DFT results

Crystal & Space group & Case & Method & Remark & Atomic volume [Å3/atom] & measured \\
\hline
MoRu & P4/mmm & - & PBE & - & 14.8 & - \\
Zn2SnSiO6 & R3 & +1.6% biaxial strain in the (0001) plane & rigid-ion Morse (force field) & - & 10.4 & - \\
FeCoB$_2$ & P2$_1$/m & under biaxial strain of +1.6% in the (001) plane & PBE & - & 8.0 & - \\
MnFe$_3$ & P4/mmm & - & MEAM (force field) & - & 11.8 & - \\
In2Ga2SeTe3 & Pmm2 & at 4.5 GPa & r2SCAN & - & 24.8 & - \\
La$_5$Sb$_3$ & P6$_3$/mcm & - & PET-MAD-S 1.6 (machine-learned potential) & - & 33.2 & - \\
TmCr$_2$B & P6$_2$22 & - & PBE & - & 14.4 & - \\
Ga2NP & P-6m2 & - & LDA & - & 16.6 & - \\
8H-ZnS & P63mc & -4.5% biaxial strain in the (0001) plane & PBEsol & - & 18.1 & unstrained ZnS (8-layer polytype, P63mc): volume = 19.71 Å³/atom (diffraction) \\
Cu$_2$InAlO$_4$ & P$\bar{3}$m1 & under biaxial strain of +1.6% in the (0001) plane & PBEsol & - & 12.0 & - \\
ordered Si$_{0.5}$Sn$_{0.5}$ & P$\bar{6}$m2 & - & LDA & - & 26.6 & - \\
HfWTi$_2$O$_8$ & P$\bar{4}$m2 & under biaxial strain of +2% in the (110) plane & CHGNet 0.3.0 (machine-learned potential) & - & 13.1 & - \\
W$_2$Mo & P$\bar{3}$m1 & under biaxial strain of -0.75% in the (0001) plane & EAM (force field) & - & 15.7 & - \\
1T-SnSe$_2$ & P$\bar{3}$m1 & +1.5% [1$\bar{1}$00] uniaxial strain & SevenNet-0+D3(BJ) (machine-learned potential) & - & 25.0 & unstrained SnSe2 (P-3m1): volume = 25.73 Å³/atom (diffraction) \\
Ba$_2$SrTi$_3$O$_9$ & Cmmm & under biaxial strain of -2% in the (001) plane & r2SCAN & - & 12.2 & - \\
NbWMo$_2$Se$_8$ & P$\bar{6}$m2 & -1.5% [1$\bar{1}$00] uniaxial strain & GFN1-xTB (tight binding) & doubtful: it relaxed to a cell whose proportions differ from the given one's by over 8% & 18.8 & - \\